Q: What does GGA-PBEsol give for ZrS(10-10) [P63/mmc] (5.8 Å film) (remark: doubtful)?
A: The N(E) within ~0.2 eV of EF is 0.421 states/eV per atom.

Task: estimate the LDA result for the (110) surface of FeNiB [Fmmm] (5.3 Å film).
Answer: N(E) within ~0.2 eV of EF 0.822 states/eV per atom, spin polarisation of the electronic states near the Fermi level -33.68 % and largest atomic spin magnetic moment 2.807 μB

Task: estimate the GGA-PBEsol result for NiCuAl(100) [I4mm] (4.4 Å film) (remark: doubtful).
Answer: N(E) within ~0.2 eV of EF 0.557 states/eV per atom

Task: estimate the GGA-PBEsol result for MgFeO2 [R-3m].
Answer: N(E) within ~0.2 eV of EF 0.416 states/eV per atom, spin polarisation of the electronic states near the Fermi level -100 % and largest atomic spin magnetic moment 3.542 μB

Q: What does GGA-PBEsol give for Ca2CuO3(001) [Immm] (6.0 Å film) (remark: doubtful)?
A: The N(E) within ~0.2 eV of EF is 0.108 states/eV per atom.

Q: What does r2SCAN+rVV10 give for Ag2Ni3Sn2 [Cm]?
A: The N(E) within ~0.2 eV of EF is 0.596 states/eV per atom.

Task: estimate the GGA-PBE result for diamond-cubic Ge [Fd-3m] (remark: doubtful).
Answer: N(E) within ~0.2 eV of EF 0.016 states/eV per atom

Task: estimate the r2SCAN+rVV10 result for CoNiSi2(110) [Pmm2] (8.6 Å film).
Answer: N(E) within ~0.2 eV of EF 0.466 states/eV per atom, spin polarisation of the electronic states near the Fermi level -25.72 % and largest atomic spin magnetic moment 0.620 μB

In the lab, MnSi (P213) shows an ordered moment of 0.4 μB (cubic B20, for Mn, 0 K).
Task: estimate the GGA-PBEsol result for B20 MnSi [P213].
Answer: N(E) within ~0.2 eV of EF 0.689 states/eV per atom, spin polarisation of the electronic states near the Fermi level -34.79 % and largest atomic spin magnetic moment 0.896 μB

Q: What does rev-vdW-DF2 give for a slab cut parallel to the (010) plane of TaNb3Ru4 (about 12 Å thick (on the ordered crystal's own axes), with Ti for the outermost Nb)?
A: The N(E) within ~0.2 eV of EF is 1.113 states/eV per atom.

Task: estimate the GGA-PBE result for TiVO4 [Cmmm].
Answer: N(E) within ~0.2 eV of EF 0.492 states/eV per atom, spin polarisation of the electronic states near the Fermi level 99.81 % and largest atomic spin magnetic moment 0.946 μB

Task: estimate the GGA-PBE result for MnP-type PdSi(001) (9.3 Å film).
Answer: N(E) within ~0.2 eV of EF 0.465 states/eV per atom